PBEsol predicts that weissbergite (thallium antimony sulfide) (space group P-1) has an a-axis lattice constant of 6.058 Å, a b-axis length of 6.280 Å, a c of 11.689 Å, an α of 102.54 degrees, an interaxial angle β of 96.73 degrees and an angle between the a and b axes of 104.95 degrees. Experimentally, it has a = 6.123, b = 6.293, c = 11.838 Å (on the paper's own axes).
r²SCAN+rVV10 gives hexagonal Nd3Ni13B2 (space group P6/mmm) a ΔEf of -0.34 eV per atom.
r2SCAN gives Cu2O(SO4) (space group C2/m) a magnetic moment of 0.12 Bohr magnetons per atom. In the lab, CuS0.5O2.5 (alloy, C2/m) shows a saturation moment per atom of 0.0575 μB (along b, 1.5 K, neutron diffraction).
r²SCAN+D3 gives monoclinic Tl2TeI6 (space group P2_1/c) an a-axis lattice constant of 7.757 Å, a b-axis length of 8.381 Å, a c of 13.608 Å and an interaxial angle β of 124.07 degrees. Experiment gives it a = 7.765, b = 8.174, c = 13.756 Å (X-ray powder diffraction, on the paper's own axes).
G0W0 from r²SCAN, plus r²SCAN's shift by spin-orbit coupling predicts that orthorhombic cesium lead bromide (space group Pnma) (r2SCAN+rVV10 optimized structure) has a calculated E_gap of 2.56 eV.
vdW-DF-cx predicts that stannite-type CZTSe has a ΔEf of -0.34 eV per atom. In the lab, Cu2ZnSnSe4 (I-4) shows a formation enthalpy of -392 kJ/mol (calorimetry of direct synthesis from the elements).
vdW-DF-cx gives zinc-blende boron phosphide (space group F-43m) an a-axis lattice constant of 4.539 Å. In the lab, it shows a = 4.538 Å.
PET-OMat (a learned potential that was trained on PBE), at its own relaxed structure and not DFT's predicts that rhombohedral vanadium(III) chloride (VCl3) (space group R-3) has a mean atomic volume of 26.7 Å³ per atom. Experimentally, VCl3 (R-3) has a volume of 22.62 Å³/atom (diffraction).
optB88-vdW predicts that cubic ytterbium arsenide (YbAs) (space group Fm-3m) has a bulk modulus B of 62 GPa. In the lab, it shows a bulk modulus of 85 GPa (295 K, synchrotron powder X-ray diffraction under pressure).
HSEsol predicts that NaAlGe (space group P4/nmm) has a ΔEf of -0.22 eV per atom.
r²SCAN+U predicts that orthorhombic PbFeO(BO3) (space group Pnma) has a Fe spin moment of 3.95 Bohr magnetons.
RPBE gives wurtzite beryllium oxide (remark: the highest of several in any direction) a zone-center LO phonon frequency of 1050 cm⁻¹. As measured, it has a zone-centre LO phonon of 1095 cm⁻¹ (wurtzite, single crystal, E1).